Calculated properties

According to HSE06, the (110) surface of GeSiC (I41md) (7.1 Å film) has a calculated band-gap energy of 0.9 eV.
According to PBEsol, a tetragonal Ti3NbRu4(110) slab (P4/mmm, No. 123) (film thickness 4.3 Å) has a calculated band-gap energy of 0.0 eV.
At the SOGGA11 level, BaGeP2 (I-42d) shows a calculated band-gap energy of 0.5 eV.
At the PBEsol level, a monoclinic ZrMo3C2N2(010) slab (C2/m, No. 12) (film thickness 5.9 Å) shows a calculated band-gap energy of 0.0 eV.
At the HSE06+D3 level, a sheet of Ca2SCl2 (R-3m) (3 layers) shows a calculated band-gap energy of 4.9 eV.
According to vdW-DF2, cubic TiMn4Ga (F-43m, No. 216) has a calculated band-gap energy of 0.0 eV.
According to HSE06, a full-Heusler MnRu2Sn(110) slab (film thickness 6.5 Å) (remark: not the ground state) has a calculated band-gap energy of 0.0 eV.
At the DD-r2SCANH level, monoclinic AlInGa3P5 (Cm, No. 8) shows a calculated band-gap energy of 2.4 eV.
According to HSE06, a monoclinic Au5Cu2(110) slab (C2/c, No. 15) (film thickness 8.9 Å) has a calculated band-gap energy of 0.0 eV.
According to HISS, tetragonal HfCo2BSi (I4mm, No. 107) has a calculated band-gap energy of 0.0 eV.
According to HISS, a tetragonal Co8Ga(001) slab (I4/mmm, No. 139) (film thickness 3.5 Å) has a calculated band-gap energy of 0.0 eV.
According to PBEsol, β-CuCNS (R3m, No. 160) has a calculated band-gap energy of 2.1 eV. Measurements on CuCNS (R3m) find a band gap of 3.6 eV (beta, hexagonal (rhombohedral), powder, UV-visible absorption).
According to HSE06, an orthorhombic V5Sn(100) slab (Cmmm, No. 65) (film thickness 6.5 Å) has a calculated band-gap energy of 0.0 eV.
At the GW (G0W0@PBE) level, a β-sodium gallate(010) slab (film thickness 7.2 Å) shows a calculated band-gap energy of 5.3 eV.
According to PBEsol, a tetragonal KIn2ClBr2(110) slab (I4/mmm, No. 139) (film thickness 12.9 Å) has a calculated band-gap energy of 2.1 eV.
According to BLYP, monoclinic CsLiCuAgBr4 (C2, No. 5) has a calculated band-gap energy of 2.3 eV.
According to HISS, the (10-11) surface of Ni3Sn2 (R-3m) (13.2 Å film) has a calculated band-gap energy of 0.0 eV.
At the HISS level, Zr3Ag5 (P4/mmm) shows a calculated band-gap energy of 0.0 eV.
At the PBEsol level, CuInTe2 (Pmn21) shows a calculated band-gap energy of 0.0 eV. When CuInTe2 (I-42d) is measured, the band gap is 0.95 eV.
According to rVV10, a sheet of LaGeI (P-3m1) (1 layer) has a calculated band-gap energy of 0.0 eV.
According to HSE06, the (100) surface of MgCu5 (C2/m) (15.5 Å film) has a calculated band-gap energy of 0.0 eV.
At the HSE06 level, the (100) surface of TiPd2Au4 (C2/m) (9.0 Å film) shows a calculated band-gap energy of 0.0 eV.
According to HSE06, a tetragonal SrMg2Ag4(100) slab (I4/mmm, No. 139) (film thickness 7.2 Å) has a calculated band-gap energy of 0.0 eV.
At the HSE06 level, a (110)-oriented slab of PtCuAl (~8 Å thick) shows a calculated band-gap energy of 0.0 eV.